chrysoberyl (Al2BeO4) | vdW-DF2 | lattice parameter a 9.603 Å | unit cell dimension b 5.589 Å | lattice parameter c 4.502 Å; vs lab value: a = 9.396, b = 5.471, c = 4.424 Å (298 K, diffraction, on the paper's own axes)
CoSc2 in I4/mcm | r2SCAN+D4 | lattice parameter a 6.302 Å | lattice parameter c 5.603 Å; vs lab value: a = 6.375, c = 5.616 Å (CuAl2 type)
scheelite-type BaMoO4 in I41/a | rVV10 | lattice parameter a 5.631 Å | lattice parameter c 12.801 Å; vs lab value: a = 5.56 Å (powder XRD)
CrNaO6Si2 in C2/c | PBE0 | lattice parameter a 9.600 Å | unit cell dimension b 8.717 Å | lattice parameter c 5.287 Å | β 107.85 degrees; vs lab value: a = 9.572, b = 8.709, c = 5.268 Å (single crystal, single-crystal X-ray diffraction, on the paper's own axes)
β-FeSe in P4/nmm | r2SCAN+D4 | lattice parameter a 3.919 Å | lattice parameter c 5.559 Å; vs lab value: a = 3.773, c = 5.529 Å (PbO type (B10), low-temperature form)
PbBi2S4 in Pnma | PBE0 (remark: it relaxed far from the starting structure) | lattice parameter a 12.302 Å | unit cell dimension b 4.035 Å | lattice parameter c 14.776 Å; vs lab value: a = 11.79, b = 4.1, c = 14.59 Å (diffraction, on the paper's own axes)
BaTe4O9 in C2/c | BLYP | lattice parameter a 21.026 Å | unit cell dimension b 4.684 Å | lattice parameter c 23.912 Å | β 112.17 degrees
Y3Ga5O12 in Ia-3d | HSEsol | lattice parameter a 12.175 Å; vs lab value: a = 12.273 Å
GaV4S8 in F-43m | revPBE+D3 | lattice parameter a 9.460 Å; vs lab value: a = 9.661 Å (diffraction)
zinc-blende GaP in F-43m | optB86b-vdW | lattice parameter a 5.478 Å; vs lab value: a = 5.451 Å (zincblende, 300 K)
FeB-type YNi in Pnma | revPBE+D3 | lattice parameter a 6.906 Å | unit cell dimension b 4.169 Å | lattice parameter c 5.351 Å; vs lab value: a = 7.156, b = 4.124, c = 5.515 Å (diffraction, on the paper's own axes)
CsCl-type TmZn | vdW-DF2 | lattice parameter a 3.595 Å; vs lab value: a = 3.516 Å (CsCl type, 298 K)
fluorite-type AuIn2 | HSE06+D3 | lattice parameter a 6.453 Å; vs lab value: a = 6.51 Å (CaF2 type)
BiPS4 in Ibca | vdW-DF-cx | lattice parameter a 10.888 Å | unit cell dimension b 10.656 Å | lattice parameter c 19.242 Å; vs lab value: a = 10.601, b = 11.112, c = 19.661 Å (diffraction, on the paper's own axes)
cubic Laves phase Rh2Sm | r2SCAN+rVV10 | lattice parameter a 7.523 Å; vs lab value: a = 7.537 Å (powder X-ray diffraction at room temperature)
A15 Cr3Si | revTPSS | lattice parameter a 4.473 Å; vs lab value: a = 4.564 Å (A15, X-ray diffraction)
wurtz-stannite AgCd2GaS4 | B3LYP | lattice parameter a 8.336 Å | unit cell dimension b 7.058 Å | lattice parameter c 6.745 Å; vs lab value: a = 8.139, b = 6.939, c = 6.601 Å (on the paper's own axes)
1T-CrTe2 | LAK | lattice parameter a 4.010 Å | lattice parameter c 6.278 Å; vs lab value: a = 3.796, c = 6.026 Å (1.6 K, neutron powder diffraction)
Bi4GeTe7 in P-3m1 | vdW-DF2 | lattice parameter a 4.589 Å | lattice parameter c 25.420 Å; vs lab value: a = 4.348 Å (trigonal)
Cr2GeC MAX phase in P63/mmc | SCAN | lattice parameter a 3.014 Å | lattice parameter c 12.031 Å; vs lab value: a = 2.95 Å (powder, X-ray diffraction)
B20 GeRu | DFT-PBEsol | lattice parameter a 4.832 Å; vs lab value: a = 4.846 Å (FeSi type, x-ray diffraction)
Ba3GeS5 in Pnma | r2SCAN+D3 | lattice parameter a 12.007 Å | unit cell dimension b 9.558 Å | lattice parameter c 8.606 Å; vs lab value: a = 12.053, b = 9.55, c = 8.598 Å (296 K, diffraction, on the paper's own axes)
Ba2NiO6W in Fm-3m | DFT (r2SCAN) | lattice parameter a 8.070 Å; vs lab value: a = 8.064 Å (diffraction)
CrSb2 in Pnnm | vdW-DF2 | lattice parameter a 6.161 Å | unit cell dimension b 7.158 Å | lattice parameter c 3.553 Å; vs lab value: a = 6.025, b = 6.871, c = 3.271 Å (powder, X-ray diffraction, on the paper's own axes)